DFT-HSE06 gives B<sub>2</sub>O<sub>3</sub> [R-3c, no. 167] a computed minimum vertical gap between the valence and conduction bands of 6.85 eV and a computed band gap in the presence of spin-orbit coupling of 6.64 eV. In experiments on B2O3 (phase not stated), the band gap is 9.0 eV.
DFT-HSE06 predicts that C8H4Br3N [P21/c] has a computed minimum vertical gap between the valence and conduction bands of 3.92 eV and a computed band gap in the presence of spin-orbit coupling of 3.85 eV.
r²SCAN+rVV10 predicts that Ho<sub>2</sub>(CO<sub>3</sub>)(OH)<sub>4</sub> [P2<sub>1</sub>/c, no. 14] (remark: 4f levels left out) has a computed minimum vertical gap between the valence and conduction bands of 5.73 eV.
DFT-HSE06 gives Ce2NSBr2 [Pmc21] a computed minimum vertical gap between the valence and conduction bands of 1.97 eV.
DFT-HSE06 predicts that Rb<sub>3</sub>IrH<sub>6</sub> [Fm-3m, no. 225] has a computed minimum vertical gap between the valence and conduction bands of 4.52 eV, a computed band gap in the presence of spin-orbit coupling of 4.11 eV and a computed smallest same-k valence-to-conduction gap with SOC of 4.16 eV.
r²SCAN+U gives Li2WF6 [P42/mnm] a computed minimum vertical gap between the valence and conduction bands of 2.37 eV and a computed band gap in the presence of spin-orbit coupling of 2.19 eV.
DFT-HSE06 gives Sr<sub>2</sub>CdZnO<sub>2</sub>Se<sub>2</sub> [P3m1, no. 156] a computed minimum vertical gap between the valence and conduction bands of 2.61 eV, a computed band gap in the presence of spin-orbit coupling of 2.47 eV and a computed smallest same-k valence-to-conduction gap with SOC of 2.47 eV.
DFT-HSE06 gives CsPdHBr<sub>6</sub> [P-1, no. 2] a computed minimum vertical gap between the valence and conduction bands of 1.51 eV and a computed band gap in the presence of spin-orbit coupling of 1.33 eV.
r²SCAN+rVV10 gives LiGdPo<sub>2</sub> [R-3m, no. 166] a computed minimum vertical gap between the valence and conduction bands of 1.31 eV and a computed band gap in the presence of spin-orbit coupling of 0.36 eV.
DFT-HSE06 gives Cu<sub>3</sub>TaTe<sub>3</sub>S [R3m, no. 160] a computed minimum vertical gap between the valence and conduction bands of 2.40 eV, a computed band gap in the presence of spin-orbit coupling of 1.60 eV and a computed smallest same-k valence-to-conduction gap with SOC of 2.35 eV.
DFT-HSE06 gives CaLuAgS<sub>3</sub> [C2/m, no. 12] a computed minimum vertical gap between the valence and conduction bands of 1.71 eV and a computed band gap in the presence of spin-orbit coupling of 1.65 eV.
DFT-HSE06 predicts that Li<sub>2</sub>H<sub>4</sub>TeO<sub>6</sub> [C2/c, no. 15] has a computed minimum vertical gap between the valence and conduction bands of 5.14 eV, a computed band gap in the presence of spin-orbit coupling of 5.09 eV and a computed smallest same-k valence-to-conduction gap with SOC of 5.15 eV.
DFT-HSE06 predicts that BePuO<sub>4</sub>(OH) [C2/c, no. 15] has a computed minimum vertical gap between the valence and conduction bands of 3.01 eV.
DFT-HSE06 gives CHN<sub>5</sub>O<sub>3</sub> [Cc, no. 9] a computed minimum vertical gap between the valence and conduction bands of 4.68 eV and a computed band gap in the presence of spin-orbit coupling of 4.64 eV.
DFT-HSE06 predicts that LiCaGdSe3 [C2/m] has a computed minimum vertical gap between the valence and conduction bands of 2.22 eV.
DFT-HSE06 gives Sr<sub>2</sub>Mg<sub>3</sub>H<sub>10</sub> [C2/m, no. 12] a computed minimum vertical gap between the valence and conduction bands of 4.17 eV and a computed band gap in the presence of spin-orbit coupling of 3.87 eV.
DFT-HSE06 predicts that Rb<sub>2</sub>LiGaCl<sub>6</sub> [P-3m1, no. 164] has a computed minimum vertical gap between the valence and conduction bands of 4.74 eV and a computed band gap in the presence of spin-orbit coupling of 4.74 eV.
DFT-HSE06 predicts that SrV4O10 [P-1] has a computed minimum vertical gap between the valence and conduction bands of 2.53 eV.
r²SCAN+U gives Sr<sub>4</sub>FeRh<sub>2</sub>O<sub>9</sub> [P321, no. 150] a computed minimum vertical gap between the valence and conduction bands of 0.35 eV.
DFT-HSE06 gives AgZn<sub>2</sub>F<sub>6</sub> [C2/m, no. 12] a computed minimum vertical gap between the valence and conduction bands of 2.29 eV.
DFT-HSE06 predicts that GdVO<sub>4</sub> [P4/nbm, no. 125] has a computed minimum vertical gap between the valence and conduction bands of 3.82 eV.
DFT-HSE06 predicts that Zn<sub>2</sub>AlCr<sub>3</sub>S<sub>8</sub> [R-3m, no. 166] has a computed minimum vertical gap between the valence and conduction bands of 2.54 eV.
r²SCAN+U gives CuCrO<sub>2</sub> [C2/m, no. 12] a computed minimum vertical gap between the valence and conduction bands of 2.25 eV. In experiments on CuCrO2 (R-3m), the smallest direct gap is 3.24 eV (powder, 295 K, diffuse reflectance).
DFT-HSE06 gives C10H18O4 [P-1] a computed minimum vertical gap between the valence and conduction bands of 5.15 eV and a computed band gap in the presence of spin-orbit coupling of 4.95 eV.